DFT results

HgGeNAs [P3m1], cell parameters taken from HgSiNAs / LDA / calculated band-gap energy: 0.00 eV
ordered As2S1.5Se1.5, two-dimensional crystal / HSE06@PBE / calculated band-gap energy: 1.36 eV
ordered AlP0.4As0.4Sb0.2 [Imm2] / HSE06+D3(BJ) / calculated band-gap energy: 1.56 eV
MgAl2 [Cmmm] / PBEsol / calculated band-gap energy: 0.00 eV
TlI-type tin monosulfide, -1.6% [001] uniaxial strain / PBE0@PBE (remark: doubtful) / calculated band-gap energy: 0.99 eV; vs lab value: unstrained SnS (alpha-SnS, orthorhombic Pnma): band gap 1.05 eV
MoSSe [P63mc] / PBEsol / calculated band-gap energy: 0.65 eV; vs lab value: MoSSe (P3m1): band gap 1.96 eV (film, 1 layer, 13 K, scanning tunnelling spectroscopy)
BiCl3 (bismuth chloride), two-dimensional crystal / HSE06@PBE / calculated band-gap energy: 4.33 eV
Th2BiO2I [P4mm] / LDA / calculated band-gap energy: 0.00 eV
HfPbO4 [P-4m2], under 5 GPa pressure / WC / calculated band-gap energy: 0.59 eV
Sr3HfZr2O9 [P4/mmm] / HSE06 / calculated band-gap energy: 4.94 eV
GeSnO4 [P63mc] / PBEsol / calculated band-gap energy: 2.03 eV
K2NaGaAs2 [Ibam], biaxially strained by -3% in the (001) plane, cell otherwise fixed / PBEsol / calculated band-gap energy: 1.12 eV
cubic perovskite cesium cadmium fluoride [Pm-3m] / LDA / calculated band-gap energy: 3.24 eV
rutile-type nickel fluoride / PBE / calculated band-gap energy: 1.37 eV; vs lab value: band gap 9.0 eV
MoZrN2 [P-6m2], cell parameters taken from HfZrN2 / r²SCAN+SOC / calculated band-gap energy: 0.00 eV
SiH [P-3m1] / HSE06@PBE / calculated band-gap energy: 2.70 eV
NbTiCSi [P4/mmm], at 4.5 GPa / r2SCAN / calculated band-gap energy: 0.00 eV
tetragonal ZrOS [P4/nmm] / WC / calculated band-gap energy: 0.61 eV
TiZr3O8 [I4/mmm], at 2 GPa / HSE06 / calculated band-gap energy: 3.34 eV
SnSi4C5 [P3m1] / GFN1-xTB (tight binding) / calculated band-gap energy: 1.96 eV
CdZn2S2Se [Imm2] / HSE06@PBE / calculated band-gap energy: 2.21 eV
GeZn2PSb [P4mm], under 6 GPa pressure / LAK / calculated band-gap energy: 0.00 eV
ordered W0.25Mo0.75S2 [P-6m2], (0001) biaxial strain, ε = -1% / PBE+D3(BJ) / calculated band-gap energy: 0.80 eV
GeTiO4 [Cmmm] / GW (G0W0@LDA) / calculated band-gap energy: 2.92 eV
rhombohedral BaTiO3 [R3m], -2% uniaxial strain along [0001] / GW (G0W0@PBEsol) / calculated band-gap energy: 4.11 eV; vs lab value: unstrained BaTiO3 (tetragonal, P4mm): band gap 3.2 eV
Ba2ZrTiO6 [P4/mmm], +2.25% shear strain between [001] and [100] / HSE06 / calculated band-gap energy: 3.69 eV; vs lab value: unstrained Ba2ZrTiO6 (alloy, Pm-3m): band gap 3.3 eV (diffuse reflectance)
CePdGa6 [P4/mmm] / optB88-vdW / calculated band-gap energy: 0.00 eV
Ba3SiSe [P3m1], cell parameters taken from Sr3SiSe / HSEsol / calculated band-gap energy: 0.71 eV
Ga2AlPAs2 [C2], +0.75% biaxial strain in the (001) plane / HSE06@PBE / calculated band-gap energy: 1.97 eV
Pt7FeNi8 [Fmmm] / r²SCAN+rVV10 / calculated band-gap energy: 0.00 eV
ordered In0.8Al0.2P [R3m] / HSEsol / calculated band-gap energy: 1.48 eV; vs lab value: In0.8Al0.2P (P63mc): band gap 1.8 eV (nanostructure, 300 K, broad cathodoluminescence peak assigned to the shell)
W3MoS5Se3 [Pm] / PBE0@PBE / calculated band-gap energy: 2.07 eV